Computed values

compound & symmetry & system & measured & method & remark & result \\
\hline
ordered Mg0.25Zn0.75O & P-43m & neutral Mg antisite on the Zn site, 32-atom cell & Mg0.25Zn0.75O (alloy, wurtzite, P63mc): band gap = 3.8 eV (film, 300 K, optical absorption) & GGA-PBE & - & calculated maximum gap around the Fermi energy 1.401 eV; calculated occupied-unoccupied gap 1.401 eV \\
GeSSe & - & 2D sheet & - & HSE03 & - & calculated maximum gap around the Fermi energy 0.579 eV; calculated occupied-unoccupied gap 0.579 eV \\
ordered Hf0.5Zr0.25Ti0.25O2 & I-42m & - & - & SCAN & - & calculated maximum gap around the Fermi energy 3.765 eV; calculated occupied-unoccupied gap 3.765 eV \\
copper indium sulfide & P63/mmc & - & CuInS2 (chalcopyrite, I-42d): band gap = 1.5 eV & WC & - & calculated maximum gap around the Fermi energy 0.933 eV; calculated occupied-unoccupied gap 0.933 eV \\
ordered In0.5Ga0.5S0.25Se0.75 & P3m1 & Ge dopant on a Ga site (site 2 of 2), 1 in 8 & - & HSE & doubtful & calculated maximum gap around the Fermi energy 0.339 eV; total spin moment per cell 0.500 μB; highest spin magnetic moment among all atomic sites 0.078 μB \\
MoSeTe & P-6m2 & - & - & r2SCAN+D3(BJ) & - & calculated maximum gap around the Fermi energy 0.537 eV; calculated occupied-unoccupied gap 0.537 eV \\
Li2MgMn3O8 & R-3m & neutral Li vacancy, 28-atom cell & - & GGA-PBE & - & calculated maximum gap around the Fermi energy 0.964 eV; calculated occupied-unoccupied gap 0.000 eV \\
lithium peroxide & P-62m & neutral Li self-interstitial, 36-atom cell & undoped LiO (P63/mmc): optical gap = 3.0 eV (powder, 295 K, UV/Vis diffuse reflectance) & SCAN & doubtful & calculated maximum gap around the Fermi energy 0.645 eV \\
lead telluride & I4/mmm & neutral Te vacancy, under +1% of biaxial strain in the (001) plane, 32-atom cell & undoped PbTe (phase not stated): band gap = 0.31 eV (300 K, at L point) & r2SCAN+rVV10 & - & calculated maximum gap around the Fermi energy 0.408 eV; calculated occupied-unoccupied gap 0.408 eV \\
ordered Ga0.6Al0.4As & Cm & - & Ga0.6Al0.4As (alloy, F-43m): band gap = 1.92 eV (film, 296 K, band-edge photoluminescence peak energy, composition by AES) & RPBE & - & calculated maximum gap around the Fermi energy 1.200 eV; calculated occupied-unoccupied gap 1.200 eV \\
Zn3SSeTe & P3m1 & neutral Zn vacancy (next to 1 S and 3 Te), 24-atom cell & - & GGA-PBE & - & calculated maximum gap around the Fermi energy 0.515 eV; calculated occupied-unoccupied gap 0.000 eV \\
TiPtSi & F-43m & - & - & WC & - & calculated maximum gap around the Fermi energy 0.887 eV; calculated occupied-unoccupied gap 0.887 eV \\
ordered Ge0.5Si0.5O2 & I-4 & neutral Ge vacancy, 30-atom cell & - & r²SCAN & - & calculated maximum gap around the Fermi energy 4.016 eV; calculated occupied-unoccupied gap 4.016 eV \\
ordered Si0.5Ge0.5 & R-3m & under -1% of biaxial strain in the (0001) plane ({111} on the underlying cubic axes) & Si0.5Ge0.5 (alloy, amorphous): optical gap = 1.45 eV (film, hydrogenated a-Si,Ge:H, about 50 at.% Ge, glow discharge, Tauc plot) & HSE06@PBE & - & calculated maximum gap around the Fermi energy 0.843 eV; calculated occupied-unoccupied gap 0.843 eV \\
AlBN2 & Pmc21 & - & - & HSE06@PBE & - & calculated maximum gap around the Fermi energy 5.390 eV; calculated occupied-unoccupied gap 5.390 eV \\
YInAlN3 & P3m1 & Ti dopant on an Al site, 1 in 9 & - & PBE0+D3(BJ) & doubtful: the step to a band edge, which was taken from another method's bands, may not hold here & calculated maximum gap around the Fermi energy 1.749 eV; calculated occupied-unoccupied gap 1.749 eV \\